SbGa4P3As2 (space group R3m) was studied in AM05, where its volume per atom equals 23.6 Å3/atom.
NaKHgTe2 (space group P-4m2) was studied in PBEsol, where its volume per atom equals 36.4 Å3/atom.
Within PBEsol, RuCrCN (space group P-6m2) is found to have a volume per atom of 8.8 Å3/atom.
monoclinic GaAl2N3 (space group Cm, no. 8) (ordering with Cm symmetry, 39% of pairs unlike) was studied in PBE, where its volume per atom equals 11.0 Å3/atom.
rhombohedral Li2TaOsO6 (space group R3, no. 146) (+2.4% biaxial strain parallel to (0001)) was studied in PBE, where its volume per atom equals 10.9 Å3/atom.
Within RPBE, orthorhombic SrCu2O3 (space group Cmmm, no. 65) (-3% biaxial strain parallel to (001)) is found to have a volume per atom of 13.8 Å3/atom.
Within PBE+D3(BJ), trigonal HfVS4 (space group P-3m1, no. 164) is found to have a volume per atom of 18.9 Å3/atom.
Within PBE, CdSbS2Br (space group C2/m) is found to have a volume per atom of 25.8 Å3/atom. In the lab, CdSbS2Br (C2/m) shows a volume of 24.56 Å³/atom (293 K, diffraction).
Within SCAN, CsCl-type MgPd (space group Pm-3m, no. 221) is found to have a volume per atom of 15.3 Å3/atom. Measurements on it find a volume of 15.78 Å³/atom (diffraction).
Within EAM (force field), Fe4Ni (space group Fmmm) (+1% biaxial strain in the (001) plane) is found to have a volume per atom of 11.8 Å3/atom.
tetragonal CsTlIBr (space group P4/mmm, no. 123) was studied in LDA, where its volume per atom equals 43.3 Å3/atom.
Within Stillinger-Weber (force field), tetragonal Cd5S2Se2Te (space group I-4m2, no. 119) (-3% axial strain in the [001] direction) is found to have a volume per atom of 27.3 Å3/atom.
Within PBE, trigonal Ga2NP (space group P3m1, no. 156) is found to have a volume per atom of 16.1 Å3/atom.
Within AM05, ThCr2Si2-type BaRh2As2 (space group I4/mmm) (+2% uniaxial strain along [100]) is found to have a volume per atom of 20.8 Å3/atom.
Within PBE, tetragonal TiNbN2 (space group P4/mmm, no. 123) is found to have a volume per atom of 10.3 Å3/atom.
tetragonal ruthenium sesquisilicide (space group P-4c2, no. 116) was studied in SevenNet-l3i5 (machine-learned potential), where its volume per atom equals 14.0 Å3/atom. As measured, Ru2Si3 (P-4c2) has a volume of 13.47 Å³/atom (diffraction).
orthorhombic InAl2PAs2 (space group Imm2, no. 44) was studied in GFN1-xTB (tight binding), where its volume per atom equals 22.8 Å3/atom.
monoclinic Si6C5Ge (space group Cm, no. 8) (+2.4% biaxial strain parallel to (001)) was studied in PET-OMAD-S (machine-learned potential), where its volume per atom equals 12.2 Å3/atom.
Within PET-OMAD-S (machine-learned potential), monoclinic GeSSe (space group Cc, no. 9) (-3% axial strain in the [001] direction) is found to have a volume per atom of 25.0 Å3/atom.
Within PBE, Cs2PbSnCl6 (space group P4/m) is found to have a volume per atom of 36.2 Å3/atom.
Within PBEsol, cubic Be2C (beryllium carbide) (space group Fm-3m, no. 225) (-1.5% axial strain in the [110] direction) is found to have a volume per atom of 6.6 Å3/atom. When unstrained Be2C (Fm-3m) is measured, the volume is 6.77 Å³/atom (diffraction).
cubic Ba2ZrTiO6 (space group Fm-3m, no. 225) (+1.6% biaxial strain parallel to (110)) was studied in PBEsol, where its volume per atom equals 13.8 Å3/atom.
Within PBEsol, zinc-blende cuprous bromide is found to have a volume per atom of 22.1 Å3/atom. As measured, it has a volume of 23.03 Å³/atom (diffraction).
Within LDA, orthorhombic Ca2SnSb (space group Amm2, no. 38) (+2.4% biaxial strain parallel to (010)) is found to have a volume per atom of 28.9 Å3/atom.
Within PET-OMat-S (machine-learned potential), rhombohedral Nb2C (niobium subcarbide) (space group R-3m, no. 166) is found to have a volume per atom of 14.4 Å3/atom.
Within PBEsol, wurtzite zinc telluride (space group P6_3mc, no. 186) is found to have a volume per atom of 28.0 Å3/atom. In the lab, it shows a volume of 27.59 Å³/atom (diffraction).
rhombohedral Ti4CrFe2Ni (space group R3m, no. 160) was studied in PBE, where its volume per atom equals 13.3 Å3/atom.
vacancy-ordered double perovskite cesium tin(IV) chloride was studied in PBE, where its volume per atom equals 34.4 Å3/atom. Experiment gives it a volume of 30.97 Å³/atom (diffraction).
Within optB88-vdW, orthorhombic TiWAs2 (space group Imm2, no. 44) (+0.5% biaxial strain parallel to (010)) is found to have a volume per atom of 17.0 Å3/atom.
Within PET-OMAD-S (machine-learned potential), trigonal W2Mo (space group P-3m1, no. 164) is found to have a volume per atom of 15.6 Å3/atom.
monoclinic Pb3CGe2 (space group Cm, no. 8) was studied in PET-MAD-S 1.6 (machine-learned potential), where its volume per atom equals 27.3 Å3/atom.
Within PBEsol, orthorhombic MgHf2O5 (space group Cmcm, no. 63) is found to have a volume per atom of 13.2 Å3/atom.